DFT results

- BN (Fmm2), +3% biaxial strain in the (010) plane: rev-vdW-DF2 lattice parameter along the a axis 2.589 angstrom, b-axis lattice constant 6.607 angstrom, cell parameter along the c axis 4.478 angstrom, D_calc 2.151 g/cc, average nearest-neighbor distance ⟨dNN⟩ 1.494 angstrom, distance from nitrogen to the closest atom in its first coordination shell 1.494 angstrom [experiment: unstrained BN (c-BN, F-43m): density 3.487 g/cm³ (298 K)]
- CuSr₂O₃ (Immm), +1.5% uniaxial strain along [010]: r2SCAN meta-GGA lattice parameter along the a axis 3.506 angstrom, b-axis lattice constant 3.991 angstrom, cell parameter along the c axis 12.57 angstrom, D_calc 5.415 g/cc, average nearest-neighbor distance ⟨dNN⟩ 2.135 angstrom, distance from copper to the closest atom in its first coordination shell 1.935 angstrom [experiment: CuSr2O3 (orthorhombic, linear Cu-O chains, Immm): a = 12.709, b = 3.914, c = 3.499 Å (powder X-ray diffraction, on the paper's own axes)]
- α-SnO (P4/nmm), +2.4% biaxial strain in the (001) plane: PBE+D3(BJ) lattice parameter along the a axis 3.929 angstrom, cell parameter along the c axis 4.676 angstrom, D_calc 6.197 g/cc, average nearest-neighbor distance ⟨dNN⟩ 2.264 angstrom, distance from oxygen to the closest atom in its first coordination shell 2.264 angstrom, distance from oxygen to the furthest atom in its first coordination sphere 2.264 angstrom [experiment: unstrained SnO (tetragonal PbO (B10) type, P4/nmm): a = 3.804, c = 4.826 Å; unstrained SnO (tetragonal, P4/nmm): density 6.446 g/cm³ (273 K)]
- NiPtFeMn (Pmmm): DFT (PBE) lattice parameter along the a axis 3.659 angstrom, b-axis lattice constant 3.776 angstrom, cell parameter along the c axis 3.794 angstrom, D_calc 11.55 g/cc, average nearest-neighbor distance ⟨dNN⟩ 2.629 angstrom, distance from manganese to the closest atom in its first coordination shell 2.629 angstrom
- kochkarite (Bi₄PbTe₇) (P3̄m1): PBE+D3(BJ) lattice parameter along the a axis 4.409 angstrom, cell parameter along the c axis 23.82 angstrom, D_calc 8.019 g/cc, average nearest-neighbor distance ⟨dNN⟩ 3.117 angstrom, distance from bismuth to the closest atom in its first coordination shell 3.066 angstrom, distance from bismuth to the furthest atom in its first coordination sphere 3.244 angstrom [experiment: a = 4.44 Å (GeSb4Te7 type, trigonal, cell with tripled c axis), density 7.94 g/cm³ (kochkarite, measured specific gravity, natural mineral)]
- InSbS₄ (Cmmm), at 8 GPa: DFT (PBEsol) lattice parameter along the a axis 8.040 angstrom, b-axis lattice constant 8.317 angstrom, cell parameter along the c axis 3.803 angstrom, D_calc 4.765 g/cc, average nearest-neighbor distance ⟨dNN⟩ 2.461 angstrom, distance from sulfur to the closest atom in its first coordination shell 2.434 angstrom
- 51R-SiC, -0.8% biaxial strain in the (0001) plane: DFT (PBE) lattice parameter along the a axis 3.070 angstrom, cell parameter along the c axis 129.3 angstrom, D_calc 3.218 g/cc, average nearest-neighbor distance ⟨dNN⟩ 1.883 angstrom, distance from silicon to the closest atom in its first coordination shell 1.882 angstrom, distance from silicon to the furthest atom in its first coordination sphere 1.902 angstrom [experiment: unstrained SiC (51R, R3m): a = 3.08, c = 129 Å, density 3.218 g/cm³ (300 K)]
- Pb₄Sb₂S₅Te₂ (R3̄m): r2SCAN+rVV10 lattice parameter along the a axis 4.186 angstrom, cell parameter along the c axis 71.25 angstrom, D_calc 6.856 g/cc, average nearest-neighbor distance ⟨dNN⟩ 2.958 angstrom
- ZrO₂ (Pca2₁): DFT (PBEsol) lattice parameter along the a axis 5.258 angstrom, b-axis lattice constant 5.054 angstrom, cell parameter along the c axis 5.073 angstrom, D_calc 6.070 g/cc, average nearest-neighbor distance ⟨dNN⟩ 2.068 angstrom, distance from oxygen to the closest atom in its first coordination shell 2.037 angstrom [experiment: a = 5.26, b = 5.068, c = 5.077 Å (diffraction, on the paper's own axes); ZrO2 (phase not stated): density 5.89 g/cm³]
- ScGeSbTe₄ (I4̄m2), +0.75% biaxial strain in the (001) plane: DFT (PBE) lattice parameter along the a axis 6.079 angstrom, cell parameter along the c axis 11.90 angstrom, D_calc 5.660 g/cc, average nearest-neighbor distance ⟨dNN⟩ 2.977 angstrom, distance from scandium to the closest atom in its first coordination shell 2.899 angstrom, distance from scandium to the furthest atom in its first coordination sphere 3.040 angstrom
- Hg₃S₂Te (C2), +3.6% biaxial strain in the (100) plane: PBE+D3(BJ) lattice parameter along the a axis 7.439 angstrom, b-axis lattice constant 4.367 angstrom, cell parameter along the c axis 10.04 angstrom, D_calc 8.084 g/cc, average nearest-neighbor distance ⟨dNN⟩ 2.456 angstrom, distance from mercury to the closest atom in its first coordination shell 2.384 angstrom
- Zr₂NTe (Pmm2), -3% biaxial strain in the (100) plane: DFT (PBE) lattice parameter along the a axis 3.321 angstrom, b-axis lattice constant 3.331 angstrom, cell parameter along the c axis 6.359 angstrom, D_calc 7.650 g/cc, average nearest-neighbor distance ⟨dNN⟩ 2.512 angstrom, distance from zirconium to the closest atom in its first coordination shell 2.372 angstrom
- Ni2AuAg (Pmm2): DFT (PBEsol) lattice parameter along the a axis 2.717 angstrom, b-axis lattice constant 4.321 angstrom, cell parameter along the c axis 4.706 angstrom, D_calc 12.69 g/cc, average nearest-neighbor distance ⟨dNN⟩ 2.661 angstrom
- GaIn₂N₃ (Cm), -2.4% uniaxial strain along [001]: DFT (PBE) lattice parameter along the a axis 12.85 angstrom, b-axis lattice constant 3.468 angstrom, cell parameter along the c axis 8.008 angstrom, D_calc 6.564 g/cc, average nearest-neighbor distance ⟨dNN⟩ 2.050 angstrom, distance from gallium to the closest atom in its first coordination shell 1.951 angstrom
- NiLiGe (Pnma): DFT (PBE) lattice parameter along the a axis 6.651 angstrom, b-axis lattice constant 3.907 angstrom, cell parameter along the c axis 6.575 angstrom
- InNi₂YLu (Amm2): DFT (PBEsol) lattice parameter along the a axis 3.583 angstrom, b-axis lattice constant 3.822 angstrom, cell parameter along the c axis 13.98 angstrom, D_calc 8.608 g/cc, average nearest-neighbor distance ⟨dNN⟩ 2.599 angstrom, distance from lutetium to the closest atom in its first coordination shell 2.736 angstrom
- Al₂GaInSbAs₃ (Pm), at 2 GPa: DFT (PBEsol) lattice parameter along the a axis 7.159 angstrom, b-axis lattice constant 4.114 angstrom, cell parameter along the c axis 7.158 angstrom, D_calc 4.884 g/cc, average nearest-neighbor distance ⟨dNN⟩ 2.499 angstrom, distance from aluminum to the closest atom in its first coordination shell 2.466 angstrom
- TiZrO₄ (Cm): DFT (PBEsol) lattice parameter along the a axis 12.66 angstrom, b-axis lattice constant 3.894 angstrom, cell parameter along the c axis 9.008 angstrom, D_calc 4.260 g/cc, average nearest-neighbor distance ⟨dNN⟩ 1.893 angstrom, conventional unit cell angle β 134.5 ° [experiment: TiZrO4 (orthorhombic, Pbcn): density 5.15 g/cm³ (theoretical density from unit cell)]
- Ir₂P (Fm3̄m): DFT (PBE) lattice parameter along the a axis 5.589 angstrom, D_calc 15.81 g/cc, average nearest-neighbor distance ⟨dNN⟩ 2.420 angstrom [experiment: a = 5.546 Å (cubic), density 16.163 g/cm³ (x-ray)]
- LaLuCO (R3m), +1.5% uniaxial strain along [0001]: DFT (PBEsol) lattice parameter along the a axis 3.539 angstrom, cell parameter along the c axis 17.86 angstrom, D_calc 8.790 g/cc, average nearest-neighbor distance ⟨dNN⟩ 2.443 angstrom, distance from carbon to the closest atom in its first coordination shell 2.470 angstrom, distance from carbon to the furthest atom in its first coordination sphere 2.515 angstrom
- GaIn₃Te₂Se₂ (P3m1): PBE+D3(BJ) lattice parameter along the a axis 4.119 angstrom, cell parameter along the c axis 16.92 angstrom, D_calc 5.526 g/cc, average nearest-neighbor distance ⟨dNN⟩ 2.709 angstrom, distance from selenium to the closest atom in its first coordination shell 2.588 angstrom, distance from selenium to the furthest atom in its first coordination sphere 2.680 angstrom
- VTi₄CN₄ (Immm), -0.5% biaxial strain in the (001) plane: r2SCAN meta-GGA lattice parameter along the a axis 2.975 angstrom, b-axis lattice constant 4.194 angstrom, cell parameter along the c axis 15.04 angstrom, D_calc 5.495 g/cc, average nearest-neighbor distance ⟨dNN⟩ 2.095 angstrom, distance from titanium to the closest atom in its first coordination shell 2.091 angstrom
- rutile-type WO₂: DFT (PBEsol) lattice parameter along the a axis 4.955 angstrom, cell parameter along the c axis 2.670 angstrom, D_calc 10.94 g/cc, average nearest-neighbor distance ⟨dNN⟩ 1.964 angstrom, distance from oxygen to the closest atom in its first coordination shell 1.964 angstrom, distance from oxygen to the furthest atom in its first coordination sphere 2.038 angstrom [experiment: WO2 (monoclinic, P21/c): density 10.8 g/cm³ (298 K)]
- Cr₅B₃ (I4/mcm), -2.4% uniaxial strain along [001]: DFT (PBE) lattice parameter along the a axis 5.466 angstrom, cell parameter along the c axis 9.701 angstrom, D_calc 6.700 g/cc, average nearest-neighbor distance ⟨dNN⟩ 2.084 angstrom, distance from chromium to the closest atom in its first coordination shell 2.143 angstrom, distance from chromium to the furthest atom in its first coordination sphere 2.474 angstrom [experiment: unstrained Cr5B3 (Cr5B3 type, I4/mcm): a = 5.46 Å]
- MoWS₃Se (R3m): rev-vdW-DF2 lattice parameter along the a axis 3.205 angstrom, cell parameter along the c axis 37.47 angstrom, D_calc 6.800 g/cc, average nearest-neighbor distance ⟨dNN⟩ 2.437 angstrom, distance from molybdenum to the closest atom in its first coordination shell 2.417 angstrom, distance from molybdenum to the furthest atom in its first coordination sphere 2.418 angstrom
- Co₄NbTa (P6̄m2), +0.8% biaxial strain in the (0001) plane: DFT (PBE) lattice parameter along the a axis 4.805 angstrom, cell parameter along the c axis 7.683 angstrom, D_calc 11.02 g/cc, average nearest-neighbor distance ⟨dNN⟩ 2.503 angstrom, distance from tantalum to the closest atom in its first coordination shell 2.764 angstrom, distance from tantalum to the furthest atom in its first coordination sphere 2.940 angstrom
- WVSi₄ (Cmmm): r2SCAN meta-GGA lattice parameter along the a axis 4.489 angstrom, b-axis lattice constant 7.780 angstrom, cell parameter along the c axis 4.483 angstrom, D_calc 7.364 g/cc, average nearest-neighbor distance ⟨dNN⟩ 2.567 angstrom
- ZnMnS₂ (Cm), +1% biaxial strain in the (010) plane: DFT (PBEsol) lattice parameter along the a axis 6.553 angstrom, b-axis lattice constant 3.778 angstrom, cell parameter along the c axis 6.737 angstrom, D_calc 3.879 g/cc, average nearest-neighbor distance ⟨dNN⟩ 2.316 angstrom, distance from zinc to the closest atom in its first coordination shell 2.325 angstrom
- TaNaS₃ (R3m), at 2 GPa: r2SCAN meta-GGA lattice parameter along the a axis 6.749 angstrom, cell parameter along the c axis 8.455 angstrom, D_calc 4.483 g/cc, average nearest-neighbor distance ⟨dNN⟩ 2.438 angstrom, shortest Ta nearest-neighbor distance 2.266 angstrom
- L12-ordered PtFe₃: DFT (PBEsol) lattice parameter along the a axis 3.687 angstrom, D_calc 12.01 g/cc, average nearest-neighbor distance ⟨dNN⟩ 2.607 angstrom, distance from iron to the closest atom in its first coordination shell 2.607 angstrom, distance from iron to the furthest atom in its first coordination sphere 2.607 angstrom [experiment: a = 3.727 Å]
- CaTiO2Se (P3m1): DFT (PBE) lattice parameter along the a axis 3.630 angstrom, cell parameter along the c axis 6.634 angstrom, D_calc 4.363 g/cc, average nearest-neighbor distance ⟨dNN⟩ 2.164 angstrom
- Pd3Nb2Se8 (Pbam), -2.4% biaxial strain in the (010) plane: DFT (PBE) lattice parameter along the a axis 10.96 angstrom, b-axis lattice constant 15.80 angstrom, cell parameter along the c axis 3.525 angstrom, D_calc 6.183 g/cc, average nearest-neighbor distance ⟨dNN⟩ 2.491 angstrom, distance from selenium to the closest atom in its first coordination shell 2.463 angstrom